Calculated properties

crystal  space group  system  experimental value  theory  volume [Å3/atom]
GaIn₂P₃  #156  +1.5% equibiaxial strain in (0001)  -  PET-OMat-S (machine-learned potential)  25.1
ruthenium metal (Ru)  #225  -  Ru (P63/mmc): volume 13.57 Å³/atom (diffraction)  PBE  13.8